{"formula": "orthorhombic Nb₂C", "sg": "Pnnm", "xc": "MACE-MPA-0 (machine-learned potential)", "energy relative to the P-3m1 structure [meV/atom]": 19.33}
{"formula": "orthorhombic CuRu₂W", "sg": "Ama2", "xc": "GGA-PBEsol", "volume [Å³/atom]": 13.4}
{"formula": "monoclinic Zn₂Cu₄Si₂Se₇S", "sg": "Pm", "xc": "TM", "electron effective mass [m_e]": 0.14}
{"formula": "tetragonal HfSi₃C₄", "sg": "P4̄m2", "xc": "GGA-PBEsol", "remark": "without LO-TO splitting", "highest zone-center phonon [cm-1]": 844}
{"formula": "tetragonal Cu₂BaS₂", "sg": "I4₁/amd", "case": "biaxial ε∥ = -3%, (001) plane", "experiment": "unstrained Cu2BaS2 (Pnma): volume = 19.67 Å³/atom (diffraction)", "xc": "r²SCAN", "volume [Å³/atom]": 24.0}
{"formula": "BaIr2P2", "sg": "I4/mmm", "xc": "SCAN+rVV10", "density of states within about 0.2 eV of the Fermi level [states/eV per atom]": 0.480}
{"formula": "orthorhombic AgPdSrBa", "sg": "Amm2", "xc": "GGA-PBEsol", "resistivity at 300 K [μΩ cm]": 18.5}
{"formula": "orthorhombic GaTiSi", "sg": "Cmcm", "case": "biaxial ε∥ = +2.4%, (001) plane", "xc": "HSE", "calculated band gap [eV]": 0.00}
{"formula": "monoclinic NbSc₄Te₄", "sg": "C2/m", "xc": "GGA-PBEsol", "volume [Å³/atom]": 24.7}
{"formula": "Ba5Sr3Au4", "sg": "Cm", "xc": "rVV10", "remark": "doubtful: it includes the strain energy of another functional's geometry", "formation energy [eV/atom]": -0.56}
{"formula": "orthorhombic Cd₅S₄Se", "sg": "Imm2", "xc": "PET-OMat-S (machine-learned potential)", "mean lattice thermal conductivity at 300 K [W/(m K)]": 9.330, "mean lattice thermal conductivity at 300 K with a single isotope of each element [W/(m K)]": 9.572}
{"formula": "In2Ga2NAs3", "sg": "Cm", "xc": "r²SCAN", "density [g/cm³]": 5.759, "mean distance to the nearest neighbour [Å]": 2.268, "lattice constant a [Å]": 12.90, "lattice constant b [Å]": 3.976, "lattice constant c [Å]": 6.933, "β of the conventional cell [°]": 99.67}
{"formula": "hexagonal PbCdSSe", "sg": "P6̄m2", "xc": "rVV10", "lowest optical phonon at the zone centre (negative if imaginary) [cm⁻¹]": 28.03}
{"formula": "CdHg3STe3", "sg": "R3m", "xc": "PBEsol+U+SOC", "lowest optical phonon at the zone centre (negative if imaginary) [cm⁻¹]": 16.92}
{"formula": "orthorhombic RuCu₃Ni₂Pt₂", "sg": "Fmmm", "xc": "PET-OMat-S (machine-learned potential)", "volume [Å³/atom]": 12.8}
{"formula": "VPt", "sg": "P4/mmm", "case": "+2% biaxial strain in the (001) plane", "xc": "r²SCAN", "lowest optical phonon at the zone centre (negative if imaginary) [cm⁻¹]": 164.7}